Formula	Symmetry	Method	Remark	net magnetic moment μ [μ_B/atom]	observed
trihafnium tetranitride	Pnma, no. 62	r2SCAN+rVV10	-	0.00	-
brucite Mg(OH)2	P-3m1	r2SCAN+rVV10	-	0.00	-
As2Ba2Zn	Ibam, no. 72	r2SCAN meta-GGA	-	0.00	-
SiTa3Te6	Pnma, no. 62	r2SCAN+rVV10	-	0.00	-
spinel cadmium indium oxide	-	r2SCAN+rVV10	-	0.00	-
GaNaSe4Zn2	I-42m, no. 121	r2SCAN+rVV10	-	0.00	-
tellurium	P3_121, no. 152	r2SCAN meta-GGA	-	0.00	-
trigonal Fe3B7O13I boracite	-	r2SCAN+U	-	0.00	-
Li8TiO6	R-3	r2SCAN meta-GGA	-	0.00	-
TbTl	Pm-3m, no. 221	r2SCAN+rVV10	4f moments left out	0.00	-
BrCs3O	Pm-3m, no. 221	r2SCAN meta-GGA	-	0.00	-
strontium tellurate	I4_1/a, no. 88	r2SCAN meta-GGA	-	0.00	-
Hf5K4O12	P-3m1, no. 164	r2SCAN meta-GGA	-	0.00	-
GeLiMgPt	F-43m, no. 216	r2SCAN meta-GGA	-	0.00	-
chalcopyrite cadmium silicon diarsenide	-	r2SCAN+rVV10	-	0.00	-
Fe2Si2Y	I4/mmm, no. 139	GGA-PBEsol	-	0.00	-
KNaTe	Pnma, no. 62	r2SCAN+rVV10	-	0.00	-
Fe4Ge4Ho3	Immm, no. 71	r2SCAN meta-GGA	4f moments left out	0.00	-
LiSSb	P4/nmm, no. 129	r2SCAN+rVV10	-	0.00	-
Ge3Rh2	R-3c, no. 167	r2SCAN meta-GGA	-	0.00	-
rock-salt thorium(IV) carbide	Fm-3m, no. 225	GGA-PBEsol	-	0.00	-
Cd3MgTe4	Amm2, no. 38	HSE06 hybrid DFT	-	0.00	-
hexagonal Al4C4Si	-	r2SCAN meta-GGA	-	0.00	-
calcium metagermanate wollastonite	P-1, no. 2	r2SCAN meta-GGA	-	0.00	-
CaMg3O12Si4	C2, no. 5	r2SCAN meta-GGA	-	0.00	-
Ni3Ti-type Pd3Ti	-	r2SCAN meta-GGA	-	0.00	-
CdCu2GeSSe3	Cm, no. 8	r2SCAN+rVV10	-	0.00	-
F8GaLi5	Cmmm, no. 65	r2SCAN meta-GGA	-	0.00	-
Ba3SiI2	Fddd	r2SCAN+rVV10	-	0.00	-
B2C6Ca	Fmm2, no. 42	r2SCAN+rVV10	-	0.00	-
tetragonal Mn2RhSn	-	r2SCAN meta-GGA	-	0.00	saturation moment per atom 0.4925 μB (inverse tetragonal Heusler, 1.8 K, SQUID magnetometry)
silver thioaluminate	P3m1, no. 156	r2SCAN meta-GGA	-	0.00	-